With r2SCANh, we obtain for LiCa3OsO6 in R-3c a lattice constant a of 9.237 Å and a lattice constant c of 10.718 Å. In experiments on LiCa3OsO6 (R-3c), a = 9.274, c = 10.78 Å (290 K, diffraction).